Simulation summary

PtSbS (space group No. 198), at p = 2 GPa by LDA -> mean atomic volume 18.9 Å3/atom
ZrNH (space group No. 131) by GGA-PBEsol -> mean atomic volume 10.3 Å3/atom
Hf<sub>2</sub>Ga<sub>3</sub> (space group No. 63) by r²SCAN -> mean atomic volume 17.7 Å3/atom; vs experiment: Hf2Ga3 (Fdd2): volume 17.53 Å³/atom (diffraction)
SnNS<sub>3</sub> (space group No. 148) by rev-vdW-DF2 -> mean atomic volume 19.9 Å3/atom
CdCl2-type CoCl<sub>2</sub> by SCAN+rVV10 -> mean atomic volume 20.5 Å3/atom; vs experiment: volume 21.09 Å³/atom (diffraction)
BaGe<sub>3</sub>Te<sub>4</sub> (space group No. 6), biaxial ε<sub>∥</sub> = +0.75%, (100) plane by GGA-PBEsol -> mean atomic volume 30.2 Å3/atom
Sc<sub>2</sub>Ni<sub>2</sub>Zn (space group No. 71), biaxial ε<sub>∥</sub> = -0.75%, (010) plane by GGA-PBEsol -> mean atomic volume 15.2 Å3/atom
TaNbAu<sub>8</sub>Ag<sub>2</sub> (space group No. 123), +1.5% [001] uniaxial strain by GGA-PBEsol -> mean atomic volume 16.9 Å3/atom
ZrMoSe<sub>2</sub>Te<sub>2</sub> (space group No. 164) by r²SCAN+rVV10 -> mean atomic volume 25.5 Å3/atom
SrLaAsSe (space group No. 11) by r²SCAN -> mean atomic volume 30.6 Å3/atom
Rh<sub>3</sub>Zn<sub>2</sub>Sb (space group No. 164), -0.8% [11-20] uniaxial strain by GGA-PBEsol -> mean atomic volume 14.5 Å3/atom
MgIn (space group C2/m) by PET-OMat-S (machine-learned potential) -> mean atomic volume 23.7 Å3/atom; vs experiment: MgIn (P4/mmm): volume 23.03 Å³/atom (diffraction)
ZnSc2SnO6 (space group R3) by GGA-PBEsol -> mean atomic volume 11.6 Å3/atom
Ba<sub>2</sub>LuBiO<sub>6</sub> (space group No. 148) by MACE-MPA-0 (machine-learned potential) -> mean atomic volume 15.9 Å3/atom
ordered W<sub>1.5</sub>Mo<sub>0.5</sub>Si (space group No. 42), +2% [100] uniaxial strain by r²SCAN -> mean atomic volume 14.6 Å3/atom
Zr<sub>3</sub>Pd<sub>2</sub>NiAl<sub>3</sub> (space group No. 189), -0.5% [11-20] uniaxial strain by r²SCAN -> mean atomic volume 17.0 Å3/atom
ZrHfSe<sub>2</sub>Te<sub>2</sub> (space group No. 10), +1.5% [100] uniaxial strain by vdW-DF3-opt1 -> mean atomic volume 27.7 Å3/atom
ordered Mg<sub>0.25</sub>Zn<sub>0.75</sub>Se (space group No. 8), ordered, space group Cm, 46% unlike pairs by r²SCAN -> mean atomic volume 23.6 Å3/atom
ScPt<sub>5</sub>Sb (space group No. 123) by PET-OMat-S (machine-learned potential) -> mean atomic volume 17.7 Å3/atom
MgCd<sub>2</sub>Hg<sub>2</sub>Te<sub>5</sub> (space group No. 119), +1% [001] uniaxial strain by PET-MAD-S 1.6 (machine-learned potential) -> mean atomic volume 35.1 Å3/atom
SnPtS4 (space group P-4m2) by GGA-PBEsol -> mean atomic volume 21.7 Å3/atom
Nb4CoPtAl6 (space group P-3m1) by r²SCAN -> mean atomic volume 15.1 Å3/atom
Pb<sub>3</sub>SnS<sub>4</sub> (space group No. 65), at p = 1.5 GPa by PET-OMat-S (machine-learned potential) -> mean atomic volume 25.8 Å3/atom
TeS (space group No. 1), at p = 1.5 GPa by r²SCAN (remark: doubtful: it relaxed to a cell whose proportions differ from the given one's by over 8%) -> mean atomic volume 27.8 Å3/atom